formula  symmetry  case  functional  remark  result  experimental value
rhombohedral ordered In0.8Ga0.2As0.2Sb0.8  No. 160  neutral antisite As on the In sublattice (site 1 of 4), 30-atom supercell  r²SCAN  -  mean density of states in a window of roughly ±0.4 eV centred on E_F 0.103 states/eV per atom  -
tetragonal Cu8Ge (100) surface  No. 139  d_slab = 7.6 Å  DFT-LDA  -  workfunction 4.87 eV  -
tetragonal Ti4VGa5 (110) surface  No. 123  d_slab = 7.7 Å  GGA-PBEsol  -  workfunction 4.13 eV  -
triclinic Au13Cu2 (100) surface  No. 2  d_slab = 9.9 Å  WC  -  mean density of states in a window of roughly ±0.2 eV centred on E_F 0.309 states/eV per atom  -
monoclinic Sr2GeO4  No. 14  substitutional Nb impurity at the Ge site, 1 of 4 replaced  PBEsol+DMFT  -  largest local d moment surviving at long times in the paramagnet 0.871 Bohr magnetons; largest instantaneous d-electron local moment 1.518 Bohr magnetons  -
NaCuF3  Pnma  (001) surface, 10.7 Å film  r²SCAN  doubtful: two programs disagree under PBEsol  total magnetic moment per atom 0.20 μB per atom  -
monoclinic Nb11Mo  No. 12  neutral Nb vacancy (site 4 of 5), 36-atom supercell  r²SCAN  -  mean density of states in a window of roughly ±0.4 eV centred on E_F 1.245 states/eV per atom  -
orthorhombic SnO  No. 29  -  vdW-DF  -  average volume per atom 23.7 Å^3/atom  SnO (P4/nmm): volume = 18.13 Å³/atom (296 K, diffraction)
hexagonal BaHf3N4  No. 194  -  mBEEF  -  mean density of states in a window of roughly ±0.4 eV centred on E_F 0.263 states/eV per atom  -
CsOsNO3  Pnma  -  CAM-B3LYP  -  calculated maximum gap around the Fermi energy 7.633 eV; calculated energy of the lowest unoccupied state relative to the highest occupied state 7.633 eV  -
orthorhombic La2NiSn4 (110) surface  No. 38  d_slab = 8.0 Å  r²SCAN  -  workfunction 3.56 eV  -
monoclinic Zr2Pt2Ga  No. 15  -  DFT-LDA  doubtful: it includes the strain energy of another functional's geometry  E_form -0.96 eV per atom  -
hexagonal Ba2Ag3In6  No. 189  -  HSE  doubtful: it includes the strain energy of another functional's geometry  E_form -0.33 eV per atom  -
tetragonal Y2SbTe  No. 123  -  PET-OMAD-S (machine-learned potential)  -  softest optical mode frequency at q = 0 (negative if unstable) 50.92 cm⁻¹  -
tetragonal BaTiN2  No. 129  neutral N vacancy (4-fold site), 32-atom supercell  optB88-vdW  doubtful  total spin magnetic moment of the cell 0.110 Bohr magnetons; max. atomic spin moment m_s 0.014 Bohr magnetons  -
hexagonal MgAg3 (0001) surface  No. 194  d_slab = 9.5 Å  AM05  doubtful  mean density of states in a window of roughly ±0.2 eV centred on E_F 0.309 states/eV per atom  -
Co2Ni3As2  -  (010) surface slab, ~11 Å thick, indexed on the ordered crystal's axes, outermost Co replaced by Fe  N12  -  mean density of states in a window of roughly ±0.2 eV centred on E_F 0.853 states/eV per atom; spin polarization near E_F -12.11 %; max. atomic spin moment m_s 2.225 Bohr magnetons  -
orthorhombic Ir3Rh3Ti2  No. 47  -  vdW-DF3-opt1  -  calculated bandgap 0.00 eV  -
orthorhombic ordered Cd0.25Hg0.75Se0.25Te0.75  No. 38  neutral antisite Hg on the Se sublattice, 32 atoms per supercell, pure elements as reference  r²SCAN  -  E_form 1.68 eV  -
tetragonal Ca9In4  No. 87  -  GGA-PBEsol  -  softest optical mode frequency at q = 0 (negative if unstable) 49.74 cm⁻¹  -
orthorhombic Ti3MoSi4  No. 47  substitutional Re impurity at the Mo site, 1 of 4 replaced  r²SCAN  -  mean density of states in a window of roughly ±0.4 eV centred on E_F 0.577 states/eV per atom  -
Y5Ir4Ni  P4/mmm  (110) surface, 4.7 Å film  SevenNet-l3i5 (machine-learned potential)  -  surface energy γ 0.92 J m-2  -
YSc2CuAl3Ge2  Amm2  (010) surface, 17.7 Å film  PET-MAD-S 1.6 (machine-learned potential)  -  surface energy γ 1.30 J m-2  -
orthorhombic ErMnO3 (001) surface  No. 62  d_slab = 5.2 Å  CHGNet 0.3.0 (machine-learned potential)  -  surface energy γ 0.77 J m-2  -
orthorhombic Fe3Co4NiB4  No. 35  neutral antisite Ni on the Fe sublattice (next to 4 B, 8 Co, 2 Fe and 1 Ni), 36-atom supercell  GGA-PBEsol  -  mean density of states in a window of roughly ±0.4 eV centred on E_F 0.864 states/eV per atom; spin polarization near E_F -32.25 %; total spin magnetic moment of the cell 25.77 Bohr magnetons; max. atomic spin moment m_s 1.906 Bohr magnetons  -
cubic Fe3SnC  No. 221  substitutional In impurity at the Sn site, 1 of 8 replaced  HSE  doubtful  total spin magnetic moment of the cell 46.17 Bohr magnetons  -
V3WC4  Fmm2  -  r²SCAN  -  average distance from W to its 6 nearest neighbors 2.140 Å  -
monoclinic InAl2B  No. 12  -  GGA-PBEsol  -  incompressibility 58 GPa  -
Cd4ZnS5  I-4  N substituting for S (next to 4 Cd), 6.67% N  GGA-PBEsol  doubtful  total spin magnetic moment of the cell 0.109 Bohr magnetons; max. atomic spin moment m_s 0.024 Bohr magnetons  -
trigonal ordered GaSe0.625S0.375  No. 156  substitutional Si impurity at the Ga site (site 3 of 8), with 4.17% silicon  r²SCAN  doubtful  total spin magnetic moment of the cell 0.001 Bohr magnetons; max. atomic spin moment m_s 0.000 Bohr magnetons  -
HfZn3Ga3  R-3m  -  HSEsol  -  elastic stiffness coefficient c33 161.8 GPa; elastic stiffness coefficient c44 37.87 GPa; Poisson's ratio (Voigt–Reuss–Hill average) 0.248  -
orthorhombic Ir2Ni (001) surface  No. 62  d_slab = 15.8 Å  r2SCAN-L  -  calculated bandgap 0.00 eV  -